Computed values

Q: What does r2SCAN meta-GGA give for Ni3Sn-type SnMn₃?
A: The highest magnetic moment on any atom is 3.90 Bohr magnetons, the net magnetization is 0.00 T, the unsigned degree of spin polarisation at E_F is 0.00 % and the ferromagnetic stabilization energy relative to the lowest competing magnetic order is -37 meV per magnetic atom.
Experiment gives it an ordered moment of 3 μB (hexagonal, AB-stacked breathing kagome, for Mn, neutron diffraction).

Q: What does r2SCAN meta-GGA give for Rh₄NbSi₂ (P4₂/mnm, no. 136)?
A: The highest magnetic moment on any atom is 0.52 Bohr magnetons, the net magnetization is 0.00 T, the unsigned degree of spin polarisation at E_F is 0.00 % and the ferromagnetic stabilization energy relative to the lowest competing magnetic order is -11 meV per magnetic atom.

Q: What does r2SCAN+rVV10 give for Cr₂PdRb₂Te₄ (P4₂/nnm, no. 134)?
A: The highest magnetic moment on any atom is 3.41 Bohr magnetons, the net magnetization is 0.25 T, the unsigned degree of spin polarisation at E_F is 100 % and the ferromagnetic stabilization energy relative to the lowest competing magnetic order is 15 meV per magnetic atom.

Q: What does r2SCAN meta-GGA give for Mo₁₅S₁₉ (P6₃/m, no. 176) (remark: the magnetic order is undecided)?
A: The highest magnetic moment on any atom is 0.07 Bohr magnetons, the net magnetization is 0.01 T, the unsigned degree of spin polarisation at E_F is 17 % and the ferromagnetic stabilization energy relative to the lowest competing magnetic order is 1 meV per magnetic atom.

Task: estimate the r2SCAN meta-GGA result for FeCoAl3 (P4/mmm).
Answer: highest magnetic moment on any atom 0.78 Bohr magnetons, net magnetization 0.00 T, unsigned degree of spin polarisation at E_F 0.00 % and ferromagnetic stabilization energy relative to the lowest competing magnetic order -9 meV per magnetic atom

Q: What does r2SCAN meta-GGA give for CuPd₄Ni₄ (I4/mmm, no. 139) (remark: the magnetic order is undecided)?
A: The highest magnetic moment on any atom is 0.92 Bohr magnetons, the net magnetization is 0.41 T, the unsigned degree of spin polarisation at E_F is 44 % and the ferromagnetic stabilization energy relative to the lowest competing magnetic order is 1 meV per magnetic atom.

Q: What does r2SCAN meta-GGA give for RuMg₃O₅ (C2/m, no. 12) (remark: the magnetic order is undecided)?
A: The highest magnetic moment on any atom is 1.31 Bohr magnetons, the net magnetization is 0.00 T and the unsigned degree of spin polarisation at E_F is 8 %.

Q: What does r2SCAN meta-GGA give for Ag₂Hf (I4/mmm, no. 139) (remark: the magnetic order is undecided)?
A: The highest magnetic moment on any atom is 0.19 Bohr magnetons, the net magnetization is 0.07 T, the unsigned degree of spin polarisation at E_F is 4 % and the ferromagnetic stabilization energy relative to the lowest competing magnetic order is 0.0 meV per magnetic atom.

Task: estimate the r2SCAN meta-GGA result for Mn₂ReGeC (Cmcm, no. 63).
Answer: highest magnetic moment on any atom 3.08 Bohr magnetons, net magnetization 0.00 T, unsigned degree of spin polarisation at E_F 0.00 % and ferromagnetic stabilization energy relative to the lowest competing magnetic order -27.2 meV per magnetic atom

Task: estimate the r2SCAN meta-GGA result for Co₂MnP (Fm3̄m, no. 225).
Answer: highest magnetic moment on any atom 3.35 Bohr magnetons, net magnetization 1.61 T, unsigned degree of spin polarisation at E_F 100 % and ferromagnetic stabilization energy relative to the lowest competing magnetic order 242 meV per magnetic atom

Q: What does r2SCAN meta-GGA give for BaFeN2 (Cmce)?
A: The highest magnetic moment on any atom is 2.51 Bohr magnetons, the net magnetization is 0.00 T and the ferromagnetic stabilization energy relative to the lowest competing magnetic order is -163 meV per magnetic atom.

Q: What does r2SCAN+U give for ZrAu₂NiO₄ (P1̄, no. 2)?
A: The highest magnetic moment on any atom is 1.68 Bohr magnetons, the net magnetization is 0.00 T and the ferromagnetic stabilization energy relative to the lowest competing magnetic order is -2 meV per magnetic atom.

Q: What does r2SCAN+U+rVV10 give for Ni₂CuBiO₆ (P2₁/c, no. 14)?
A: The highest magnetic moment on any atom is 1.59 Bohr magnetons, the net magnetization is 0.11 T and the ferromagnetic stabilization energy relative to the lowest competing magnetic order is -33 meV per magnetic atom.

Task: estimate the r2SCAN+U+rVV10 result for MoW₂O₇ (P1̄, no. 2).
Answer: highest magnetic moment on any atom 1.73 Bohr magnetons, net magnetization 0.40 T and ferromagnetic stabilization energy relative to the lowest competing magnetic order 7 meV per magnetic atom

Task: estimate the r2SCAN meta-GGA result for CuIrTi₆ (C2/m, no. 12).
Answer: highest magnetic moment on any atom 0.51 Bohr magnetons, net magnetization 0.28 T, unsigned degree of spin polarisation at E_F 2 % and ferromagnetic stabilization energy relative to the lowest competing magnetic order 7 meV per magnetic atom

Q: What does r2SCAN+rVV10 give for Au₂Fe₂CuF₁₄ (P1̄, no. 2)?
A: The highest magnetic moment on any atom is 3.96 Bohr magnetons, the net magnetization is 0.00 T and the ferromagnetic stabilization energy relative to the lowest competing magnetic order is -74 meV per magnetic atom.